DFT results

- B2 RuSc in Pm-3m: r²SCAN average volume per atom 16.3 Å3/atom; vs expt.: volume 16.43 Å³/atom (diffraction)
- LuTl3 in Pm-3m: GGA-PBEsol average volume per atom 25.0 Å3/atom; vs expt.: volume 25.18 Å³/atom (diffraction)
- Pb3SnTe4 in Pm-3m: GGA-PBEsol average volume per atom 32.8 Å3/atom
- AlGa2P3 in I-4m2: GGA-PBEsol average volume per atom 20.2 Å3/atom
- V2C in P-3m1: optB88-vdW average volume per atom 10.9 Å3/atom; vs expt.: V2C (Pbcn): volume 10.99 Å³/atom (diffraction)
- Pb3CdTe4 in R-3m: PET-OMAD-S (machine-learned potential) average volume per atom 31.7 Å3/atom
- L12 Al3Sc in Pm-3m, under biaxial strain of +0.8% in the (111) plane: GGA-PBEsol average volume per atom 17.1 Å3/atom
- Al2GaP3 in I-4m2: GGA-PBEsol average volume per atom 20.4 Å3/atom
- AsGa, under uniaxial strain of -1.2% in the [110] direction: GGA-PBEsol average volume per atom 22.9 Å3/atom; vs expt.: unstrained AsGa (F-43m): volume 22.59 Å³/atom (diffraction)
- oldhamite (CaS), pressure: 3 GPa: PET-OMAD-S (machine-learned potential) average volume per atom 21.3 Å3/atom; vs expt.: CaS (Fm-3m) at ambient pressure: volume 23.03 Å³/atom (diffraction)
- zinc-blende BP in F-43m: GGA-PBEsol average volume per atom 11.5 Å3/atom; vs expt.: volume 11.68 Å³/atom (diffraction)
- alpha-quartz O2Si: BKS (force field) average volume per atom 12.7 Å3/atom; vs expt.: volume 12.62 Å³/atom (diffraction)
- C15 V2Zr: GGA-PBE average volume per atom 16.6 Å3/atom; vs expt.: volume 17.01 Å³/atom (diffraction)
- hexagonal CW, under biaxial strain of +2% in the (0001) plane: GGA-PBEsol average volume per atom 10.6 Å3/atom; vs expt.: unstrained CW (P-6m2): volume 10.32 Å³/atom (diffraction)
- A15 AuV3: GGA-PBEsol average volume per atom 13.9 Å3/atom; vs expt.: AuV3 (Pm-3m): volume 15.57 Å³/atom (diffraction)
- rock-salt ZrN in Fm-3m, -0.75% biaxial strain in the (001) plane: PET-OMat-S (machine-learned potential) average volume per atom 12.0 Å3/atom; vs expt.: unstrained ZrN (Fm-3m): volume 11.99 Å³/atom (diffraction)
- RbS2 in I4/mmm: GGA-PBEsol average volume per atom 29.1 Å3/atom
- Ruddlesden-Popper Ba2O4Sn in I4/mmm: GGA-PBEsol average volume per atom 16.2 Å3/atom; vs expt.: volume 16.17 Å³/atom (diffraction)
- Al3Cu2Ir in P4/mmm: LDA average volume per atom 12.7 Å3/atom
- ordered Sn0.5Ge0.5 in P6_3mc: r²SCAN average volume per atom 28.7 Å3/atom
- CrB-type BTa: RPBE average volume per atom 11.5 Å3/atom; vs expt.: volume 11.21 Å³/atom (diffraction)
- ordered Ga0.25Al0.75N in P-4m2: PET-OMAD-S (machine-learned potential) average volume per atom 10.7 Å3/atom
- rock-salt PbSe in Fm-3m: GFN1-xTB (tight binding) average volume per atom 26.0 Å3/atom; vs expt.: volume 28.71 Å³/atom (diffraction)
- fcc La in Fm-3m: GGA-PBEsol average volume per atom 34.2 Å3/atom; vs expt.: volume 37.30 Å³/atom (diffraction)